tetradymite-type Sb₂SeTe₂ in #166
functional: PBEsol+D3(BJ)-ATM
volume per atom: 28.3 A^3/atom
lab value: volume 30.32 Å³/atom (302 K, diffraction)